Computed values

Calculations on CsAuUTe3 (Cmcm) with DFT-HSE06 yield a calculated VBM–CBM gap of 1.32 eV.

Calculations on C₁₄H₁₀Au₂CuN₆ (P2₁/c, No. 14) with DFT-HSE06 yield a calculated VBM–CBM gap of 3.96 eV.

With DFT-HSE06, we obtain for KInW₂O₈ (P3̄m1, No. 164) a calculated VBM–CBM gap of 6.28 eV.

Calculations on BaBi₂S₄ (Cmcm, No. 63) with r2SCAN+rVV10 yield a calculated VBM–CBM gap of 1.17 eV.

With DFT-HSE06, we obtain for Cd(HF₂)₂ (Fddd, No. 70) a calculated VBM–CBM gap of 7.14 eV.

With DFT-r2SCAN, we obtain for LaScMg₄ (F4̄3m, No. 216) a calculated VBM–CBM gap of 0.00 eV.

With DFT-r2SCAN, we obtain for V₆RhIr (Pm3̄, No. 200) a calculated VBM–CBM gap of 0.00 eV.

Calculations on Rh₂SnAs (Pmn2₁, No. 31) with DFT-r2SCAN yield a calculated VBM–CBM gap of 0.00 eV.

With DFT-HSE06, we obtain for CsICl₃ (I4/mmm, No. 139) a calculated VBM–CBM gap of 2.37 eV.

Calculations on Rb₃VCl₆ (C2/c, No. 15) with DFT-HSE06 yield a calculated VBM–CBM gap of 3.05 eV.

Calculations on Tl₅ScSe₄ (C2/m, No. 12) with r2SCAN+rVV10 yield a calculated VBM–CBM gap of 0.28 eV.

With DFT-HSE06, we obtain for Cs₂IrS₂ (Immm, No. 71) a calculated VBM–CBM gap of 0.00 eV.

With DFT-HSE06, we obtain for Rb2KCl3 (Immm) a calculated VBM–CBM gap of 6.40 eV.

With r2SCAN+rVV10, we obtain for CaSb₂ (Pnma, No. 62) a calculated VBM–CBM gap of 0.00 eV. Measurements on CaSb2 (P21/m) find a band gap of 0 eV (a metal, no gap).

With DFT-HSE06, we obtain for BaVF₆ (C2/m, No. 12) a calculated VBM–CBM gap of 3.22 eV.

Calculations on Na₃BaSr₂BiAs₂ (Amm2, No. 38) with DFT-HSE06 yield a calculated VBM–CBM gap of 1.16 eV.